DFT-r2SCAN run on GeSiC [I-4m2], +3% biaxial strain in the (001) plane finished: V/N = 14.5 Å3/atom
rigid-ion Morse (force field) run on ZrO2 [Pbcn, No. 60] finished: V/N = 12.6 Å3/atom [measured: ZrO2 (P21/c): volume 11.74 Å³/atom (diffraction)]
MACE-MPA-0+D3(BJ) (machine-learned potential) run on YScH2ClI3 [P3m1, No. 156] finished: V/N = 22.9 Å3/atom
DFT-PBEsol run on KReF6 [Fm-3m, No. 225] finished: V/N = 23.1 Å3/atom
r2SCAN+D3(BJ) run on C46H26Br6N8O12 [P-1], at 3 GPa (remark: doubtful: the cell isn't fully relaxed) finished: V/N = 9.8 Å3/atom
DFT-r2SCAN run on PbCd6S7 [R3m, No. 160] finished: V/N = 26.7 Å3/atom
DFT-PBEsol run on BaNb5O8 [P4/m] finished: V/N = 12.7 Å3/atom
DFT-PBEsol run on CsNaTa2O6 [Amm2] finished: V/N = 13.1 Å3/atom
SevenNet-0 (machine-learned potential) run on BaSbH [P1, No. 1], +3% biaxial strain in the (010) plane finished: V/N = 30.4 Å3/atom
DFT-r2SCAN run on Ga4PAsSb2 [Amm2], at 1.5 GPa finished: V/N = 24.5 Å3/atom
r2SCAN+rVV10 run on C10H10Cl4N2Pt [C2/m, No. 12], at 1.5 GPa finished: V/N = 10.7 Å3/atom [measured: C10H10Cl4N2Pt (C2/m) at ambient pressure: volume 11.74 Å³/atom (173 K, diffraction)]
PET-OMAD-S (machine-learned potential) run on AgCu2Sn4 [C2/m, No. 12] finished: V/N = 20.5 Å3/atom
r2SCAN+rVV10 run on Pb3O4 [Pbam, No. 55], -0.5% biaxial strain in the (001) plane finished: V/N = 16.3 Å3/atom [measured: unstrained Pb3O4 (P42/mbc): volume 18.20 Å³/atom (293 K, diffraction)]
DFT-PBEsol run on V6CrRu [Cmmm, No. 65], at 5 GPa finished: V/N = 12.4 Å3/atom
DFT-PBEsol run on La2Ni4CoSi3 [P-4m2, No. 115] finished: V/N = 15.6 Å3/atom
DFT-PBEsol run on MnOsSi2 [P2_1, No. 4] finished: V/N = 12.2 Å3/atom